DFT results

BaLa$_{2}$MnS$_{5}$ in I4/mcm, FM state
functional: PBE0
largest spin moment on one atom: 4.335 μB
lab value: BaLa2MnS5 (I4/mcm): ordered moment 4.21 μB (for Mn, 7 K, powder neutron diffraction)

SrMnSb2 in P4/nmm, +1.5% biaxial strain in the (001) plane, other dimensions held
functional: TPSS
largest spin moment on one atom: 3.861 μB
lab value: unstrained SrMnSb2 (orthorhombic Pnma): ordered moment 4 μB (single crystal, for Mn, 80 K, single-crystal neutron diffraction)

RbCrSe$_{2}$O$_{8}$ in P-3, in the RbCrS$_{2}$O$_{8}$ lattice
functional: LC-ωPBE
largest spin moment on one atom: 2.828 μB

Ni5Mn2Sb in I4/mmm
functional: HSE06
largest spin moment on one atom: 4.252 μB

double perovskite La$_{2}$FeCoO$_{6}$ in R-3
functional: LDA+U
largest spin moment on one atom: 4.071 μB

CrAsSe in Pca2$_{1}$, ↑↑ spin arrangement
functional: PBEsol+SOC
largest spin moment on one atom: 2.888 μB
largest orbital moment on one atom, in size: 0.011 μB

Mg$_{4}$NiO$_{5}$ in C2/m, up-up-down magnetic order
functional: WC
largest spin moment on one atom: 1.555 μB
energy relative to the parallel start: 5.682 meV per Ni atom

Ta$_{2}$VO$_{6}$ in P4$_{2}$/mnm
functional: HSE06
remark: not the ground state
largest spin moment on one atom: 2.113 μB
median energy of the optical transitions: 6.065 eV

CsVCl$_{3}$ in P6$_{3}$/mmc, +1.5% (0001) biaxial strain, out-of-plane dimension fixed
functional: r²SCAN
remark: doubtful: the run may have ended in a false, metastable or unconverged electronic or spin state
largest spin moment on one atom: 2.004 μB
energy relative to the unstrained cell: 1.056 meV/atom
mean in-plane stress, positive in tension: 0.574 GPa
lab value: unstrained CsVCl3 (CsNiCl3 type, P63/mmc): ordered moment 1.97 μB (for V)

Ti$_{3}$Cu$_{4}$ in I4/mmm, +2.4% (001) biaxial strain
functional: LDA (VWN)
remark: doubtful: the smearing may have much effect on the result
largest spin moment on one atom: 0.000 μB
lab value: unstrained Ti3Cu4 (I4/mmm): ordered moment 0.17 μB (single crystal, for Ti, 5 K, single-crystal neutron diffraction)

ScCoF$_{6}$ in R-3, in the TlCoF$_{6}$ lattice
functional: HSE06
largest spin moment on one atom: 3.346 μB

Cs$_{2}$LiCoF$_{6}$ in P-3m1
functional: PBEsol
largest spin moment on one atom: 3.055 μB